WMoTe$_{4}$ [P$\bar{6}$m2], biaxial ε$_{∥}$ = +3%, (0001) plane by GW (G0W0 from LDA) → computed band-gap energy 0.8 eV
rhombohedral LaAlO$_{3}$ [R$\bar{3}$c], at 6 gigapascals by GGA-PBEsol → mean atomic volume 10 Å³ per atom; vs experiment: LaAlO3 (R-3c) at ambient pressure: volume 10.85 Å³/atom (diffraction)
AgAu$_{2}$Sn [Pmm2] by GGA-PBE → enthalpy of formation -0.1 eV/atom
Ta$_{3}$Mo$_{2}$CrN$_{6}$ [P3m1], biaxial ε$_{∥}$ = +1%, (0001) plane by MACE-MPA-0 (machine-learned potential) → E$_{strained}$ − E$_{unstrained}$ 3.915 meV atom⁻¹, mean in-plane stress (negative in compression) 5.980 GPa
Sn$_{2}$Se$_{3}$Te [P$\bar{3}$m1] by LDA → mean atomic volume 26 Å³ per atom
Sr$_{2}$AlMnO$_{5}$F [Pmmm] by GGA-PBEsol (remark: not the ground state) → mean atomic volume 11 Å³ per atom
CuO [P6$_{3}$/mmc] by PBEsol+D3(BJ) (remark: doubtful) → N(E) within ~0.4 eV of E$_{F}$ 0.940 states/eV per atom
InAlO$_{3}$ [C2/m], at 6 gigapascals by SevenNet-l3i5+D3(BJ) (machine-learned potential) → mean atomic volume 12 Å³ per atom
GeSi$_{2}$O$_{6}$ [C222], (001) in-plane biaxial strain of -1.5%, no out-of-plane cell relaxation by GGA-PBE → E$_{strained}$ − E$_{unstrained}$ 5.665 meV atom⁻¹, mean in-plane stress (negative in compression) -3.745 GPa
Ni$_{3}$SO$_{6}$ [R3] by r²SCAN (remark: not the ground state) → lowest zone-centre optic mode frequency (negative when imaginary) 165.1 cm⁻¹
RbKHgO$_{2}$ [I4mm], -1.2% [001] uniaxial strain by GGA-PBE → low-frequency dielectric constant 8
SnPBr [P3m1], at 0.5 gigapascals by r²SCAN+rVV10 → lattice constant a 3.866 Å, unit-cell edge length c 6.110 Å, density ρ 4.821 g/cm3, average nearest-neighbor distance ⟨d$_{NN}$⟩ 2.679 Å, shortest P nearest-neighbour distance 2.517 Å, largest P–ligand distance in the first coordination shell 2.517 Å